| crystal | symmetry | system | method | remark | result | observed |
|---|---|---|---|---|---|---|
| NiTa$_{2}$Cl$_{12}$ | P$\bar{1}$ | uniaxial [100] strain of -2.4% | HSE06 | doubtful | hole eff. mass (directional harmonic avg.) 1.488 mₑ | - |
| MgCdCl2 | C2/m | - | optB86b-vdW | - | hole eff. mass (directional harmonic avg.) 0.343 mₑ; Voigt–Reuss–Hill shear modulus 8.19 GPa; Hill Young's modulus E$_{H}$ 20.99 GPa; total-energy difference E − E_R$\bar{3}$m -14.95 meV/atom; polycrystalline Poisson's ratio ν (Hill average) 0.282 | - |
| Y$_{3}$Si$_{5}$N$_{9}$O | Pbcm | - | r2SCAN | - | V/N 12 Å3/atom | volume 11.82 Å³/atom (150 K, diffraction) |
| YCu$_{2}$Sn$_{2}$ | P4/nmm | under biaxial strain of -2% in the (001) plane | r2SCAN | - | electronic density of states near the Fermi level (within about 0.2 eV) 0.322 states/eV per atom; mean biaxial stress (tension positive) -2.202 GPa | - |
| TaNb$_{2}$ZrS$_{8}$ | P$\bar{6}$m2 | - | GFN1-xTB (tight binding) | doubtful: it relaxed to a cell whose proportions differ from the given one's by over 8% | electronic density of states near the Fermi level (within about 0.4 eV) 0.856 states/eV per atom | - |
| Y$_{2}$Pt$_{4}$PbGa | P$\bar{3}$1m | - | SevenNet-l3i5 (machine-learned potential) | - | V/N 20 Å3/atom | - |
| Hf$_{6}$MoSi | Pm$\bar{3}$ | - | r²SCAN+rVV10 | - | electronic density of states near the Fermi level (within about 0.2 eV) 1.607 states/eV per atom | - |
| C5H8O3 | C2/c | - | r²SCAN+D4 | - | m$_{e}$* 3.25 mₑ | - |
| Nb$_{2}$Sn | I4/mmm | - | LDA | - | electronic density of states near the Fermi level (within about 0.2 eV) 0.493 states/eV per atom; ⟨v$_{F}$⟩ 4.538 10⁵ m/s | - |
| NaScTe$_{2}$ | R$\bar{3}$m | constrained to the NaLuTe$_{2}$ lattice | PBEsol | - | c$_{33}$ 40.59 GPa; c$_{44}$ 15.29 GPa; polycrystalline Poisson's ratio ν (Hill average) 0.229; polycrystalline longitudinal sound velocity 3.341 km/s; transverse sound velocity v$_{t}$ of the polycrystalline aggregate 1.980 km/s; Debye temperature from elastic constants 210.8 K | - |
| BaNi$_{3}$Si | P4/nmm | constrained to the BaAu$_{3}$Si lattice | r2SCAN | - | electronic density of states near the Fermi level (within about 0.2 eV) 0.270 states/eV per atom; spin polarisation in the vicinity of the Fermi level -54.74 %; c$_{11}$ 42.98 GPa; c$_{12}$ 16.78 GPa; c$_{13}$ 5.68 GPa; c$_{33}$ -16.14 GPa | - |
| Ta$_{3}$WSe$_{6}$ | R3 | - | PBEsol | - | formation energy -0.5 eV per atom | - |
| BaAl$_{2}$Ga$_{2}$O$_{7}$ | P6$_{3}$/m | P = 4.5 GPa | PBEsol | - | calculated band-gap energy 4.2 eV | - |
| HfZr$_{2}$Ru$_{4}$Ge$_{4}$ | Immm | - | BEEF-vdW | doubtful: it includes the strain energy of another functional's geometry | formation energy -0.5 eV per atom | - |
| stibnite Sb$_{2}$S$_{3}$ | Pnma | under biaxial strain of +1.5% in the (100) plane, other dimensions fixed | MACE-MPA-0+D3(BJ) (machine-learned potential) | - | total energy per atom referenced to zero strain 2.973 meV/atom; mean biaxial stress (tension positive) 1.258 GPa | - |
| TiAuAg | I4mm | constrained to the ScAuAg lattice | optB86b-vdW+SOC | - | electronic density of states near the Fermi level (within about 0.2 eV) 0.677 states/eV per atom; max. atomic spin moment m$_{s}$ 0.380 Bohr magnetons; maximum absolute local orbital moment 0.032 Bohr magnetons | - |